ZrO2 (Pca21)
functional: r²SCAN
volume: 11 Å^3/atom
expt.: volume = 11.28 Å³/atom (diffraction)

ordered Sn0.25Si0.75 (R3m), (11-20) facet, 8.1 Å film, hydrogen-capped
functional: LDA
electron affinity (EA): 3.7 eV